Calculated properties

Task: estimate the rev-vdW-DF2 result for Cd₂Pb₂S₃Se (#156) (lattice fixed to that of Cd₂Hg₂S₃Se).
Answer: theoretical min. direct gap 1.504 eV

Q: What does PBE give for an isolated sheet of HfS₂?
A: The CBM depth below vacuum is 5.11 eV.

Q: What does optB88-vdW give for an isolated sheet of ordered MoSe₀.₅Te₁.₅ (remark: doubtful)?
A: The ionization potential (IP) is 5.05 eV.

Task: estimate the vdW-DF-C09 result for NbP (#187).
Answer: min. optical phonon freq. at Γ (imag. as negative) 341.6 cm^-1

Task: estimate the PBE result for Si2CGe (P-4m2).
Answer: electronic density of states near the Fermi level (within about 0.2 eV) 0.195 states/eV per atom and average band velocity magnitude at E_F 4.798 10⁵ m/s

Task: estimate the SCAN result for an isolated sheet of WTe₂ (uniaxial ε = -1.5% along the shortest lattice translation).
Answer: hole effective mass (harmonic mean over directions) 0.384 m_0, energy relative to the unstrained structure 2.523 meV atom⁻¹ and σ_2D (uniaxial, tensile positive) -1.534 N/m

Task: estimate the PET-OMat-S (machine-learned potential) result for ordered Sn₀.₅Ge₀.₂₅Si₀.₂₅ (#24).
Answer: formation energy per atom 0.09 eV atom⁻¹

Q: What does HSE06@PBE give for GeSi₂ (#164)?
A: The theoretical E_gap is 1.11 eV.

Q: What does PBE give for GeBiSbTe₄ (#12) ((001) plane strained biaxially by +2%, remaining dimensions unchanged) (remark: doubtful: the average over energy may be far from the value at the Fermi level itself, and can even change the other way)?
A: The electronic density of states near the Fermi level (within about 0.4 eV) is 0.432 states/eV per atom.

Task: estimate the PET-OMat-S (machine-learned potential) result for Ba₂FeTaO₆ (#123) (remark: not the ground state; without LO-TO splitting).
Answer: top zone-centre optical mode 689 cm^-1

Task: estimate the PBEsol result for Ta₆NbC₇ (#166) (at a pressure of 6 GPa).
Answer: average volume per atom 10.8 Å^3/atom

Q: What does r2SCAN give for Ge₂SbGaTe₅ (#156) (remark: doubtful)?
A: The total DOS at the Fermi energy is 0.254 states/eV per atom.

Q: What does PBE+D3(BJ) give for ZrTe₂ (#164)?
A: The ρ is 6.761 g cm⁻³, the avg. NN distance r_NN is 2.887 angstrom, the length of lattice vector a is 3.876 angstrom, the c is 6.541 angstrom and the ⟨d⟩ from the Zr site to its 6 NNs is 2.887 angstrom.
Experimentally, it has a density of 6.38 g/cm³ and a = 3.945, c = 6.624 Å.

Q: What does PBE give for ordered Sn₀.₂Si₀.₈ (#166) (+2.4% equibiaxial strain in (101̄0))?
A: The c is 50.77 angstrom, the ρ is 3.192 g cm⁻³, the avg. NN distance r_NN is 2.437 angstrom, the shortest Sn nearest-neighbour distance is 2.553 angstrom, the maximum first-shell bond length around tin is 2.677 angstrom and the strain along the (101̄0) plane normal is -1.346 %.

Task: estimate the SevenNet-l3i5 (machine-learned potential) result for Cr₆RuPdN₂ (#123).
Answer: formation energy per atom -0.28 eV atom⁻¹

Q: What does MS2 give for Na₂ZnS₂ (#14) (remark: doubtful: it includes the strain energy of another functional's geometry)?
A: The formation energy per atom is -1.06 eV atom⁻¹.

Q: What does r2SCAN give for WTiN2 (P-3m1)?
A: The electronic density of states near the Fermi level (within about 0.2 eV) is 0.207 states/eV per atom and the average band velocity magnitude at E_F is 4.162 10⁵ m/s.

Task: estimate the SevenNet-0 (machine-learned potential) result for Mg₂ZnO₃ (#187).
Answer: formation energy per atom -2.26 eV atom⁻¹

Q: What does PBE+D3(BJ) give for PbSiAs₂ (#160) (-1.5% equibiaxial strain in (0001))?
A: The average volume per atom is 27.5 Å^3/atom.

Q: What does PBEsol give for ordered Ta₀.₅Nb₀.₅C (#123)?
A: The ρ is 11.28 g cm⁻³, the avg. NN distance r_NN is 2.219 angstrom, the length of lattice vector a is 3.143 angstrom, the c is 4.438 angstrom and the ⟨d⟩ from the Nb site to its 6 NNs is 2.221 angstrom.

Task: estimate the r2SCAN result for Ca₄Fe₆WO₁₆ (#42).
Answer: highest spin moment of any atom 3.970 Bohr magnetons

Task: estimate the WC result for BaSrCrBiSe₆ (#216).
Answer: electronic density of states near the Fermi level (within about 0.2 eV) 0.830 states/eV per atom, spin polarization ratio near the Fermi energy 41.45 % and highest spin moment of any atom 2.621 Bohr magnetons

Task: estimate the AM05 result for ScSnSe₂I (#119).
Answer: conduction-band effective mass 0.19 m_0

Q: What does WC give for MoReS₃Se (#187) (+1% equibiaxial strain in (0001))?
A: The electronic density of states near the Fermi level (within about 0.4 eV) is 0.423 states/eV per atom.

Task: estimate the HSE06 result for a sheet of PbSe.
Answer: theoretical E_gap 1.70 eV

Q: What does PBEsol give for ZrHf₂Nb₂N₅ (#44)?
A: The electronic density of states near the Fermi level (within about 0.2 eV) is 0.388 states/eV per atom.

Q: What does HSE06 give for SrBiCuS₃ (#63)?
A: The theoretical E_gap is 2.33 eV.

Q: What does PBE give for TiCoIrAl (#47) (+1% equibiaxial strain in (010))?
A: The maximum first-shell bond length around aluminum is 2.870 angstrom and the strain along the (010) plane normal is -0.922 %.

Q: What does PBE give for YScTa2O8 (P2) (+1% uniaxial strain along [010])?
A: The average volume per atom is 12.4 Å^3/atom.

Task: estimate the PET-OMat-S (machine-learned potential) result for In3GaO6 (R3) (-3% biaxial strain in the (0001) plane).
Answer: average volume per atom 12.0 Å^3/atom

Task: estimate the MACE-MPA-0 (machine-learned potential) result for AgBiO2 (C2/m).
Answer: energy difference ΔE with respect to the P4mm phase -199.2 meV atom⁻¹

Q: What does PBEsol give for cubic CaZrO₃?
A: The average volume per atom is 13.7 Å^3/atom.
Experimentally, it has a volume of 12.99 Å³/atom (diffraction).